{"formula": "4H-Ge", "sg": "P63/mmc, no. 194", "xc": "PET-OMAD-S (machine-learned potential)", "volume [A^3/atom]": 22.8, "experiment": "Ge (Fd-3m): volume = 22.63 Å³/atom (diffraction)"}
{"formula": "trigonal BaCd2P2", "sg": "P-3m1, no. 164", "case": "(0001) plane strained biaxially by +1.6%, remaining dimensions unchanged", "xc": "GLLB-SC", "average electron effective mass [m0]": 0.16}
{"formula": "PtCoAl2", "sg": "P4/mmm", "xc": "DFT-PBE", "remark": "without LO-TO splitting", "highest Γ-point phonon frequency [1/cm]": 402}
{"formula": "GeSc2Te4", "case": "sheet, +2.4% uniaxial strain along a shortest lattice vector, other dimensions held", "xc": "DFT-PBEsol", "E_vac − E_VBM [eV]": 5.35}
{"formula": "Na3Li3P2", "sg": "P3m1", "xc": "RPBE", "volume [A^3/atom]": 20.4}
{"formula": "cubic RuNi2Ga", "sg": "Fm-3m, no. 225", "xc": "vdW-DF", "electronic density of states near the Fermi level (within about 0.2 eV) [states/eV per atom]": 1.464, "mean Fermi velocity ⟨v_F⟩ [10⁵ m/s]": 1.748, "spin polarization near E_F [%]": -46.21, "largest atomic spin magnetic moment [μ_B]": 0.952}
{"formula": "hexagonal SnGe", "sg": "P63/mmc, no. 194", "xc": "PET-OMat-S (machine-learned potential)", "relative energy vs. the P3m1 polymorph [meV atom⁻¹]": 109.1}
{"formula": "trigonal Ga4TeSe3", "sg": "P3m1, no. 156", "case": "under biaxial strain of +2.4% in the (0001) plane", "xc": "PBE+D3(BJ)", "(0001) out-of-plane strain [%]": -1.800}
{"formula": "chalcopyrite CuGaSe2", "case": "under biaxial strain of -1.5% in the (001) plane", "xc": "DFT (LDA)", "volume [A^3/atom]": 20.7, "experiment": "unstrained CuGaSe2 (I-42d): volume = 21.76 Å³/atom (293 K, diffraction)"}
{"formula": "Sb2Se2Te", "sg": "R3m", "xc": "DFT (LDA)", "volume [A^3/atom]": 27.4, "experiment": "volume = 28.79 Å³/atom (diffraction)"}
{"formula": "trigonal Al3BN4", "sg": "P3m1, no. 156", "xc": "DFT (LDA)", "volume [A^3/atom]": 9.1}
{"formula": "Ca2OI2", "sg": "Cmmm", "xc": "DFT-HSE06", "computed electronic band gap [eV]": 2.80}
{"formula": "orthorhombic BaSrZr2O6", "sg": "Pmm2, no. 25", "xc": "DFT-PBEsol", "ε_s": 109.9}
{"formula": "tetragonal CrTi5ZrN7", "sg": "I4mm, no. 107", "xc": "MACE-MPA-0 (machine-learned potential)", "volume [A^3/atom]": 10.0}
{"formula": "zinc-blende BP", "sg": "F-43m, no. 216", "case": "under biaxial strain of -1.5% in the (001) plane", "xc": "MACE-MPA-0 (machine-learned potential)", "remark": "without LO-TO splitting", "highest Γ-point phonon frequency [1/cm]": 501, "experiment": "unstrained BP (zinc blende, F-43m): highest zone-centre phonon = 794 cm⁻¹ (300 K, Raman scattering)"}
{"formula": "rhombohedral In4P3As", "sg": "R-3m, no. 166", "case": "(10-10) plane strained biaxially by -2.4%, remaining dimensions unchanged", "xc": "DFT-PBEsol", "electronic density of states near the Fermi level (within about 0.2 eV) [states/eV per atom]": 0.464, "strain energy per atom [meV atom⁻¹]": 14.94, "average of the two in-plane principal stresses (tension taken as positive) [GPa]": -5.111}
{"formula": "Ta3Mo2", "sg": "Fmmm", "xc": "EAM (force field)", "lowest ω_opt(Γ) (< 0 if imaginary) [1/cm]": 57.99}
{"formula": "monoclinic Mg2ScGa3O8", "sg": "Cm, no. 8", "case": "under biaxial strain of -1.5% in the (001) plane", "xc": "DFT-PBE", "remark": "doubtful", "hole conductivity effective mass (directional harmonic mean) [m0]": 1.957}
{"formula": "rock-salt ZnO", "sg": "Fm-3m", "xc": "PET-OMat-S (machine-learned potential)", "longitudinal acoustic velocity (polycrystalline average) [km/s]": 5.975, "transverse wave speed c_T in a polycrystalline solid [km/s]": 2.933, "θ_D^el [K]": 451.9, "experiment": "ZnO (P63mc): longitudinal speed of sound = 6.4 km/s (300 K), transverse speed of sound = 3 km/s, Debye temperature = 415 K"}
{"formula": "cubic FePtPd2", "sg": "Fm-3m, no. 225", "case": "external pressure of 2 GPa", "xc": "PET-OMat-S (machine-learned potential)", "volume [A^3/atom]": 14.8}
{"formula": "Bi4Te3Se3", "case": "isolated sheet, in-plane strain: +2.25%, biaxial", "xc": "RPBE", "hole conductivity effective mass (directional harmonic mean) [m0]": 1.359}
{"formula": "rock-salt YAs", "sg": "Fm-3m, no. 225", "case": "-0.75% uniaxial strain parallel to [001]", "xc": "DFT-PBE", "electronic density of states near the Fermi level (within about 0.2 eV) [states/eV per atom]": 0.111, "strain energy per atom [meV atom⁻¹]": 0.790, "stress along the uniaxial loading direction (positive for tension) [GPa]": -1.349}
{"formula": "ZrVIrSi2", "sg": "I-4m2", "xc": "DFT-PBE", "electronic density of states near the Fermi level (within about 0.2 eV) [states/eV per atom]": 0.609, "spin polarization near E_F [%]": 44.39, "largest atomic spin magnetic moment [μ_B]": 1.477}
{"formula": "hexagonal Mn3Co3AsP2", "sg": "P-62m, no. 189", "case": "shear strain of +6.75% between the [1-100] and [11-20] directions", "xc": "PW91", "magnetic moment per atom [μB per atom]": 1.00}